Q: What does SevenNet-l3i5 (machine-learned potential) give for orthorhombic TaRhGa (Pnma, no. 62)?
A: The shear modulus (Hill average) is 38.86 GPa, the Young's modulus (Hill average) is 109.5 GPa, the Poisson's ratio (Hill average) is 0.409, the longitudinal speed of sound in a polycrystal is 4.493 km/s, the transverse speed of sound in a polycrystal is 1.766 km/s and the elastic Debye temperature is 237.9 K.

Task: estimate the HSE06 result for orthorhombic CoRh$_3$Cu$_4$Al$_8$ (Imm2, no. 44) ((001) plane strained biaxially by -0.75%).
Answer: calculated band gap 0.00 eV

Q: What does r2SCAN give for CeCo3B2 (P6/mmm, hexagonal)?
A: The formation energy is -0.39 eV/atom.

Q: What does PBEsol give for Rh2O3(II)-type Fe2O3 (Pbcn) (+1% uniaxial strain along [100], other dimensions held)?
A: The magnetic moment is 0.40 μB/atom.
When unstrained Fe2O3 (γ) is measured, the saturation moment per atom is 0.46 μB (0 K).

Q: What does vdW-DF2 give for triclinic C$_{14}$H$_{26}$PdO$_6$ (P$\bar{1}$, no. 2)?
A: The calculated smallest direct gap is 2.457 eV.

Task: estimate the PBEsol result for Rb2NiF5 (P4/mmm) (no spin).
Answer: density of states within about 0.4 eV of the Fermi level 0.243 states/eV per atom and energy relative to the ferromagnetic start 3.23 meV per Ni atom

Task: estimate the HSE06 result for monoclinic Mo$_2$As$_3$ (C2/m, no. 12).
Answer: density of states within about 0.2 eV of the Fermi level 0.273 states/eV per atom

Task: estimate the r2SCAN result for monoclinic Pb$_2$MgCdSn$_2$Se$_6$ (C2, no. 5) ((010) plane strained biaxially by -1%).
Answer: volume 26.1 Å³/atom

Task: estimate the LDA result for TlSe-type InGaSe$_2$ (ε_[110] = +1.6%, uniaxial).
Answer: energy relative to the unstrained cell 0.816 meV/atom and uniaxial stress, positive in tension 0.668 GPa

Q: What does CHGNet 0.3.0 (machine-learned potential) give for rhombohedral BaMnFeP$_2$O$_8$ (R3, no. 146) (remark: not the ground state; without LO-TO splitting)?
A: The highest zone-center phonon is 1030 cm-1.

Task: estimate the PBEsol result for Ta2Mn3Al (Cmmm) (-2.4% biaxial strain in the (001) plane).
Answer: volume 13.0 Å³/atom

Q: What does HSE06 give for orthorhombic SrPd$_5$Ga$_2$ (Immm, no. 71) ((100) plane strained biaxially by +2.4%)?
A: The calculated band gap is 0.00 eV.

Q: What does r2SCAN+D3(BJ) give for rhombohedral MoH$_3$F$_3$ (R3m, no. 160) (12 GPa)?
A: The hole mass (harmonic mean over directions) is 1.568 m_e.

Q: What does PET-OMat-S (machine-learned potential) give for orthorhombic Cu$_2$FeSnS$_4$ (Fmm2, no. 42)?
A: The formation energy is -0.34 eV/atom.
In experiments on Cu2FeSnS4 (I-42m), the formation enthalpy is -417.3 kJ/mol (298.15 K, calorimetry of reaction from binary sulfides).

Task: estimate the PBEsol+D3(BJ) result for α-quartz SiO2 (P3221).
Answer: calculated smallest direct gap 6.017 eV
As measured, SiO2 (P42/mnm) has an optical gap of 8.75 eV (single crystal, 290 K, optical absorption threshold).

Q: What does BEEF-vdW give for rhombohedral Hf$_2$GaAl$_3$ (R$\bar{3}$m, no. 166) (remark: doubtful)?
A: The density of states within about 0.2 eV of the Fermi level is 0.324 states/eV per atom.

Q: What does rVV10 give for C6H12O6Re2S2 (P-1) (remark: doubtful)?
A: The hole mass (harmonic mean over directions) is 4.020 m_e.

Task: estimate the optB88-vdW result for monoclinic La$_2$YIn$_3$Te$_6$ (C2/m, no. 12) (remark: doubtful: it includes the strain energy of another functional's geometry).
Answer: formation energy -1.12 eV/atom

Q: What does r2SCAN give for tetragonal Sr$_2$RuS$_4$ (I4/mmm, no. 139)?
A: The density is 4.207 g/cm³, the mean distance to the nearest neighbour is 2.538 Å, the lattice constant a is 4.543 Å, the lattice constant c is 15.47 Å and the mean distance from the S site to its first shell of neighbours is 2.360 Å.

Task: estimate the PET-MAD-S 1.6 (machine-learned potential) result for monoclinic MgZnPb$_4$Sn$_2$Se$_4$S$_4$ (Pm, no. 6).
Answer: volume 26.5 Å³/atom

Task: estimate the r2SCAN result for orthorhombic YInMn$_2$O$_7$ (Imma, no. 74).
Answer: magnetic moment 0.55 μB/atom

Task: estimate the PBEsol result for Co4CuIn (F-43m).
Answer: bulk modulus 158 GPa

Task: estimate the rVV10 result for trigonal TiWMoSe$_6$ (P3m1, no. 156).
Answer: elastic constant C44 12.06 GPa and Poisson's ratio (Hill average) 0.262

Q: What does rMGGAC give for rhombohedral Al$_4$C$_3$?
A: The hole mass (harmonic mean over directions) is 0.778 m_e.